Calculated properties

Calculations on orthorhombic Zn2BaAs2 with B3LYP yield an average volume per atom of 24.7 A^3/atom. When it is measured, the volume is 23.19 Å³/atom (diffraction).